Computed values

* Cd2Hg4Se3S3 (space group P1): M06-SX calculated direct band gap 0.767 eV
* Au2BiCs4P (space group Amm2): r2SCAN calculated direct band gap 1.320 eV
* Al3O14SbSi2Sr3 (space group P321), +1.5% (0001) biaxial strain: RS-DDH calculated direct band gap 7.401 eV
* Cd3MgSe4 (space group C2/m), [100] axis strained by +3%, remaining dimensions unchanged: HSE06 calculated direct band gap 0.853 eV, strain energy 6.257 meV atom⁻¹, σ (uniaxial, tension positive) 3.210 GPa
* O2S (space group Aea2), at p = 6 GPa: rev-vdW-DF2 calculated direct band gap 2.801 eV
* Li2MgS4Sn (space group Pc): HSE06@PBE calculated direct band gap 3.607 eV
* BaAg2GeSSe3 (space group Cm), -2.25% uniaxial strain along [100], other dimensions held: HSE06 calculated direct band gap 1.597 eV, strain energy 1.805 meV atom⁻¹, σ (uniaxial, tension positive) -0.985 GPa
* I3NaZn (space group C2/m): GW (G₀W₀@r2SCAN) calculated direct band gap 4.590 eV, median optical transition energy 8.384 eV
* BaK2O7Ta2 (space group I4/mmm): HSE06 calculated direct band gap 3.940 eV, hole conductivity effective mass (directional harmonic mean) 1.637 m0
* H-type La2O7Si2, [010] axis strained uniaxially by +1.6%: AM05 calculated direct band gap 4.753 eV
* BrI2Pt (space group C2/c), -2% (001) biaxial strain: r2SCAN calculated direct band gap 0.367 eV
* AsITe (space group C2/m): HSE06+D3 calculated direct band gap 1.338 eV, polycrystalline shear modulus in the Voigt-Reuss-Hill approximation 5.90 GPa, Young's modulus E in the Hill approximation 15.75 GPa, ΔE (vs. P3m1 phase) -2.31 meV atom⁻¹, ν_VRH 0.336
* BrF4NO (space group I4cm), at p = 1 GPa: DD-PBE0 calculated direct band gap 4.139 eV
* CuGaOSe (space group P3m1): HSE03 calculated direct band gap 0.696 eV
* Ga4AlAsN6 (space group R3): DD-RSH-CAM calculated direct band gap 2.671 eV
* SSn5Te4 (space group Imm2): HSE06 calculated direct band gap 0.391 eV
* Ag2HgSe4Sn (space group Pmn21), [001] axis strained uniaxially by -1%: HSE06 calculated direct band gap 0.467 eV
* LiNaO6SnTe (space group R3): DD-PBE0 calculated direct band gap 6.083 eV, median optical transition energy 12.85 eV
* InScTe3 (space group Cmc21), [100] axis strained uniaxially by -4.5%: HSE06+D3 calculated direct band gap 1.181 eV, strain energy 12.66 meV atom⁻¹, σ (uniaxial, tension positive) -2.699 GPa
* In5PSb4 (space group I-4), at p = 3 GPa: CAM-B3LYP calculated direct band gap 2.801 eV
* N4WZn3 (space group I-42m): HSE06 calculated direct band gap 3.493 eV
* O8Sb2Sr3 (space group R-3m), +1% (0001) biaxial strain: HSE06 calculated direct band gap 4.439 eV
* AgYF4 (space group P4/mmm), on the lattice of AgSbF4: HSE06 calculated direct band gap 4.786 eV, median optical transition energy 13.91 eV
* BrINa2 (space group P4/mmm): GW (G₀W₀@PBEsol) calculated direct band gap 6.064 eV
* ferroelectric LiO3Ta (space group R3c): PBEsol (remark: doubtful) calculated direct band gap 3.726 eV; vs expt.: smallest direct gap 4.9 eV (298 K)
* wurtzite BeO, +3.6% shear deformation between [11-20] and [1-100]: DSH calculated direct band gap 11.43 eV; vs expt.: unstrained BeO (P63mc): band gap 10.59 eV (ground-state structure, not zinc-blende)
* B1 FRb, [001] axis strained by +2%, remaining dimensions unchanged: HSE06@PBE calculated direct band gap 7.846 eV; vs expt.: unstrained FRb (rock salt, Fm-3m): band gap 10.3 eV (mostly low-temperature values)
* Mg3Nb2O8 (space group C2/m): SCAN0 calculated direct band gap 7.290 eV
* CdGeO8Zn5 (space group Immm): WC calculated direct band gap 0.504 eV
* La4O12Ti3 (space group R-3), -0.8% (0001) biaxial strain: evGW@r2SCAN calculated direct band gap 5.728 eV; vs expt.: unstrained La4O12Ti3 (R-3): band gap 3.9 eV (powder, diffuse reflectance)
* CaSO4 (space group I41/a): AM05 calculated direct band gap 5.934 eV
* cubic Na3SbSe4, at p = 3 GPa: HSE06@PBE calculated direct band gap 1.625 eV